DFT results

PET-OMAD-S (machine-learned potential) run on AlN3Sc2 (Pmmn, #59) finished: cell volume per atom = 10.2 Å³ per atom
LDA run on CdMg3S4 (P-43m, #215) finished: cell volume per atom = 22.4 Å³ per atom
rVV10 run on Al2Au2SSe3 (Pm, #6) finished: cell volume per atom = 25.4 Å³ per atom
GFN1-xTB (tight binding) run on Zr4SeS3 (I4mm) finished: cell volume per atom = 20.5 Å³ per atom
PET-OMat-S (machine-learned potential) run on BaClF (P4/nmm, #129) finished: cell volume per atom = 24.3 Å³ per atom [experiment: volume 23.56 Å³/atom (diffraction)]
r2SCAN+SOC run on Cs2Sb2STe2Se (P1) finished: cell volume per atom = 43.4 Å³ per atom
rev-vdW-DF2 run on InTe (R3m), -4.5% biaxial strain in the (0001) plane finished: cell volume per atom = 34.0 Å³ per atom [experiment: unstrained InTe (Fm-3m): volume 29.22 Å³/atom (diffraction)]
r2SCAN+rVV10 run on GaMn (P213, #198) finished: cell volume per atom = 14.3 Å³ per atom
GFN1-xTB (tight binding) run on OS8W3 (Cmmm, #65), at 4 GPa finished: cell volume per atom = 25.5 Å³ per atom
r2SCAN run on Na2AgAuS2 (P-6m2) finished: cell volume per atom = 20.6 Å³ per atom
PET-OMAD-S (machine-learned potential) run on Ga3LaSc2 (P4/mmm, #123), +0.8% biaxial strain in the (001) plane finished: cell volume per atom = 20.4 Å³ per atom
PBEsol run on C3MoW2 (Cm, #8) finished: cell volume per atom = 10.2 Å³ per atom
HSE06 run on AlCu2 (Fm-3m, #225) finished: cell volume per atom = 15.4 Å³ per atom
PBEsol run on AlH2Na (Cmcm, #63) finished: cell volume per atom = 15.3 Å³ per atom
PET-MAD-S 1.6+D3(BJ) (machine-learned potential) run on Cu3SSe3Ta (R3m, #160) finished: cell volume per atom = 21.5 Å³ per atom
MS-PBEl run on AlCGaLaMn2 (P4mm, #99) finished: cell volume per atom = 15.1 Å³ per atom
r2SCAN run on Al4AsIn2P5 (P3m1, #156) finished: cell volume per atom = 22.6 Å³ per atom
WC run on zincblende BeS (F-43m, #216), -2% biaxial strain in the (111) plane finished: cell volume per atom = 13.8 Å³ per atom
r2SCAN run on full-Heusler Co2MnSb, at 1.5 GPa finished: cell volume per atom = 13.2 Å³ per atom
HSE06 run on MgO6Sb2 (P-31m, #162) finished: cell volume per atom = 11.7 Å³ per atom [experiment: MgO6Sb2 (P42/mnm): volume 10.97 Å³/atom (diffraction)]
r2SCAN run on Pb4S2SeTe (I-4m2, #119), at 0.5 GPa finished: cell volume per atom = 29.3 Å³ per atom
r2SCAN run on C4SiTiV2 (Pmm2, #25) finished: cell volume per atom = 11.5 Å³ per atom
PBEsol run on Al3Pd2Ru (P4/mmm, #123) finished: cell volume per atom = 13.7 Å³ per atom
vdW-DF-cx run on antiperovskite InNTi3 finished: cell volume per atom = 14.5 Å³ per atom